DFT results

Compound  Symmetry  Method  Result  observed
VIn2CsCl6  P2_1/c  r²SCAN+U+rVV10  distance to the convex hull 106 meV atom⁻¹; ρ 3.63 g/cc  -
Sn2Au4Y3Si2  Immm  r2SCAN  imaginary part of the interband dielectric function at 0.5 eV 35; imaginary part of the interband dielectric function at 0.75 eV 31; imaginary part of the interband dielectric function at 1 eV 34; imaginary part of the interband dielectric function at 1.25 eV 29; imaginary part of the interband dielectric function at 1.5 eV 26; imaginary part of the interband dielectric function at 2 eV 23  -
Pb3Zr5  P6_3/mcm  r2SCAN  bulk modulus B0 105 GPa  -
ZnSrBaO3  Cmcm  r2SCAN  formation energy per atom -2.4 eV per atom  -
Zn4CuY5  P4/mmm  r2SCAN  imaginary part of the interband dielectric function at 0.5 eV 32; imaginary part of the interband dielectric function at 0.75 eV 20; imaginary part of the interband dielectric function at 1 eV 17; imaginary part of the interband dielectric function at 1.25 eV 16; imaginary part of the interband dielectric function at 1.5 eV 17; imaginary part of the interband dielectric function at 2 eV 15  -
ZrP2Se6  P4_2/m  r²SCAN+rVV10  distance to the convex hull 13 meV atom⁻¹; E_coh 3.83 eV per atom; ρ 4.29 g/cc  -
CuCa2O3  Immm  r2SCAN  bulk-to-shear modulus ratio 1.76; P-wave velocity VP 7.17 km s⁻¹; vt 4.07 km s⁻¹; average sound velocity 4.53 km s⁻¹; TD 582 K; minimum phonon thermal conductivity 1.6 W/mK  Debye temperature = 513 K (polycrystal, calorimetric, heat capacity fit)
KSF5  Cc  r2SCAN  electron effective mass m* 6.20 m0  -